{"compound": "In2Al3P4Sb", "space_group": "R3m", "system": "+1% equibiaxial strain in (11-20)", "method": "r2SCAN", "remark": "without LO-TO splitting", "highest zone-center phonon [cm⁻¹]": 439}
{"compound": "In3GaAs3Sb", "space_group": "Pm", "system": "in the In3GaP3Sb lattice", "method": "PET-MAD-S 1.6 (machine-learned potential)", "remark": "without LO-TO splitting", "highest zone-center phonon [cm⁻¹]": 250}
{"compound": "Rh2InSn3", "space_group": "Fmm2", "method": "HSE06", "remark": "without LO-TO splitting", "highest zone-center phonon [cm⁻¹]": 232}
{"compound": "MgHgTe2", "space_group": "P3m1", "method": "PBEsol", "remark": "without LO-TO splitting", "highest zone-center phonon [cm⁻¹]": 261}
{"compound": "trigonal Se", "space_group": "P3121", "system": "at 6 GPa", "method": "r2SCAN+D3(BJ)", "remark": "without LO-TO splitting", "highest zone-center phonon [cm⁻¹]": 214, "observed": "Se (P3221) at ambient pressure: highest zone-centre phonon = 237 cm⁻¹ (Raman-active A1 mode)"}
{"compound": "KAgSiF6", "space_group": "P312", "method": "PBEsol", "remark": "without LO-TO splitting", "highest zone-center phonon [cm⁻¹]": 685}
{"compound": "Sr2SnO2SeS", "space_group": "Cm", "system": "-1% equibiaxial strain in (100)", "method": "r2SCAN", "remark": "without LO-TO splitting", "highest zone-center phonon [cm⁻¹]": 594}
{"compound": "wurtzite indium nitride", "space_group": "P6_3mc", "system": "[11-20] axis strained uniaxially by -1.6%", "method": "r2SCAN", "remark": "without LO-TO splitting", "highest zone-center phonon [cm⁻¹]": 578, "observed": "InN (F-43m): highest zone-centre phonon = 457 cm⁻¹ (film, Raman scattering)"}
{"compound": "Ag2CuAl3", "space_group": "P-3m1", "method": "PET-OMat-S (machine-learned potential)", "remark": "without LO-TO splitting", "highest zone-center phonon [cm⁻¹]": 256}
{"compound": "TaVGa2", "space_group": "Amm2", "system": "+1.6% equibiaxial strain in (001)", "method": "PBEsol", "remark": "without LO-TO splitting", "highest zone-center phonon [cm⁻¹]": 301}
{"compound": "HfZr2Pt3In3", "space_group": "Amm2", "method": "PBEsol", "remark": "without LO-TO splitting", "highest zone-center phonon [cm⁻¹]": 208}
{"compound": "MoCu3Al2", "space_group": "P4/mmm", "method": "BEEF-vdW", "remark": "without LO-TO splitting", "highest zone-center phonon [cm⁻¹]": 285}
{"compound": "Ca8Cd3Ag", "space_group": "P422", "method": "r2SCAN", "remark": "without LO-TO splitting", "highest zone-center phonon [cm⁻¹]": 164}
{"compound": "Hg3ZnSe4", "space_group": "R3m", "system": "-1% equibiaxial strain in (11-20)", "method": "r2SCAN", "remark": "without LO-TO splitting", "highest zone-center phonon [cm⁻¹]": 218}
{"compound": "Ga2B3P5", "space_group": "Imm2", "method": "PBEsol", "remark": "without LO-TO splitting", "highest zone-center phonon [cm⁻¹]": 729}
{"compound": "Ca2In2O5", "space_group": "I-42m", "method": "PBEsol", "remark": "without LO-TO splitting", "highest zone-center phonon [cm⁻¹]": 643}
{"compound": "La2PSe", "space_group": "R-3m", "method": "PET-OMAD-S (machine-learned potential)", "remark": "without LO-TO splitting", "highest zone-center phonon [cm⁻¹]": 246}
{"compound": "ZrAg5Sb", "space_group": "P4/mmm", "method": "PBEsol", "remark": "without LO-TO splitting", "highest zone-center phonon [cm⁻¹]": 180}
{"compound": "Re3S5Se", "space_group": "P3m1", "method": "r2SCAN+D3(BJ)", "remark": "without LO-TO splitting", "highest zone-center phonon [cm⁻¹]": 395}
{"compound": "RbCdInI6", "space_group": "P312", "method": "r2SCAN+D3(BJ)-ATM", "remark": "without LO-TO splitting", "highest zone-center phonon [cm⁻¹]": 148}
{"compound": "La3As2S", "space_group": "Immm", "method": "HSE06", "remark": "without LO-TO splitting", "highest zone-center phonon [cm⁻¹]": 219}
{"compound": "Sr2CdSb2", "space_group": "Cmc2_1", "method": "PET-MAD-S 1.6 (machine-learned potential)", "remark": "without LO-TO splitting", "highest zone-center phonon [cm⁻¹]": 160}
{"compound": "MgAg2SnSe4", "space_group": "I-42m", "system": "(100) plane strained biaxially by +1%, remaining dimensions unchanged", "method": "HSEsol", "remark": "without LO-TO splitting", "highest zone-center phonon [cm⁻¹]": 276}
{"compound": "Ca2CoNiIn4", "space_group": "Amm2", "method": "r2SCAN", "remark": "doubtful: a missing or small moment may come from starting with too little spin, or none; without LO-TO splitting", "highest zone-center phonon [cm⁻¹]": 192}